Computed values

Sb_Sn (site 2 of 2) in ordered Sn0.5Si0.5O2 (space group P2, monoclinic) (substitution level 1/6) was studied in GGA-PBE, where its substitutional energy equals 1.3 eV. Within HSEsol, the InGaAlAs3 (100) surface (space group Imm2, orthorhombic) (film thickness 8.2 Å) is found to have a calculated energy gap of 1.6 eV. Within GGA-PBEsol, S_Cl in cesium hexachlororhenate (space group Fm-3m, cubic) (substitution level 1/24) is found to have a substitutional energy of 1.5 eV. the Sc2InN3 (001) surface (space group Immm, orthorhombic) (film thickness 14.4 Å) was studied in LDA, where its VBM depth below vacuum equals 4.1 eV. the TaW (100) surface (space group Cmmm, orthorhombic) (film thickness 9.7 Å) was studied in PET-MAD-S 1.6 (machine-learned potential), where its surface energy per unit area equals 3.5 J/m². Within GGA-PBE, the molybdenum monocarbide (110) surface (space group F-43m, cubic) (film thickness 11.5 Å) (remark: doubtful: it includes the strain energy of another functional's geometry) is found to have a surface energy per unit area of 1.7 J/m². Within LDA, the (101) surface of FeSn2 (space group I4/mcm) (8.1 Å film) (remark: not the ground state) is found to have a D(E) averaged from about 0.2 eV below to about 0.2 eV above EF of 0.834 states/eV per atom, a spin polarization near the Fermi level of -32.93 % and a max. atomic spin moment ms of 1.900 μ_B. As substituting for S in a sheet of HfSSe (1 in 12) was studied in GGA-PBE, where its vacuum work function equals 5.9 eV. Within GGA-PBEsol, the TiMoSi2 (010) surface (space group P21/m, monoclinic) (film thickness 8.0 Å) is found to have a D(E) averaged from about 0.2 eV below to about 0.2 eV above EF of 0.811 states/eV per atom. Within LDA, BiSbScFeO6 (space group R3, rhombohedral) is found to have a total magnetic moment per atom of 0.5 μB/atom. Within r²SCAN+D3(BJ), v_Te^{0} (next to 2 Bi and 1 Sb) in a sheet of BiSbSeTe2 (20 atoms per supercell) is found to have a calculated widest gap in the density of states around EF of 0.688 eV and a calculated energy of the lowest unoccupied state relative to the highest occupied state of 0.688 eV. A neutral Sn vacancy (site 2 of 2) in MgCdSn2O6 (space group R3) (40-atom cell) was studied in GGA-PBEsol, where its total spin magnetic moment of the cell equals 4.001 μ_B and its max. atomic spin moment ms equals 0.478 μ_B. As measured, Bi2Te3 (rhombohedral tetradymite, R-3m) has a band gap of 0.14 eV (film, 10 layers, 300 K, ARPES). Within r²SCAN+D3(BJ), a sheet of Bi2Te3 (space group R-3m) (1 layer) is found to have a calculated energy gap of 1.4 eV. A sheet of BiSbSe3 (space group R3m) (1 layer) was studied in PET-OMAD-S+D3(BJ) (machine-learned potential), where its cleaving energy equals 0.7 J/m². A sheet of arsenic selenide (space group P21/c, monoclinic) (2 ML) was studied in HSEsol, where its VBM depth below vacuum equals 5.6 eV. Experiment gives SrZrO3 (Pnma) a volume of 13.79 Å³/atom (diffraction). cubic SZO (space group Pm-3m, cubic) was studied in GGA-PBE, where its cell volume per atom equals 15 A^3/atom.